DFT results

DFT (PBEsol) predicts that rhombohedral GeSi<sub>6</sub> in R3m ((0001) plane strained biaxially by +2%, remaining dimensions unchanged) has an electron band mass of 0.27 m_0.

RPBE gives hexagonal Lu (lutecium) in P6<sub>3</sub>/mmc (P = 6 GPa) a volume of 27.2 Å^3/atom. Experiment gives Lu (P63/mmc) at ambient pressure a volume of 29.69 Å³/atom (diffraction).

vdW-DF-cx gives tetragonal SnWO<sub>5</sub> in I4mm a calculated minimum direct band gap of 1.872 eV.

DFT (r2SCAN) predicts that rhombohedral ordered In<sub>0.5</sub>GaAl<sub>0.5</sub>O<sub>3</sub> in R3 (uniaxially strained by +1% along [1-100], zero transverse strain) has a mean nearest-neighbor separation of 1.941 Å, a shortest bond length from O to its first coordination sphere of 1.912 Å and a longest O bond length in the first coordination shell of 2.281 Å.

DFT (PBE) gives hexagonal GdAgPb in P6<sub>3</sub>/mmc (remark: doubtful) a density of states within about 0.2 eV of the Fermi energy of 0.713 states/eV per atom and a spin polarization near the Fermi level of -41.48 %.

MACE-MPA-0 (machine-learned potential) gives W in Im-3m a bulk modulus of 368 GPa. In the lab, W (Im-3m) shows a bulk modulus of 310 GPa (bcc, 298 K).

r2SCAN0 predicts that Cd2MgSe3 in P3m1 has a calculated minimum direct band gap of 3.014 eV.

SevenNet-l3i5 (machine-learned potential) gives cubic In<sub>6</sub>PtGe<sub>2</sub>O<sub>9</sub> in Fm-3m ((001) plane strained biaxially by +1.5%, remaining dimensions unchanged) an elastic strain energy of 5.033 meV per atom and an average in-plane stress (tensile positive) of 3.498 GPa.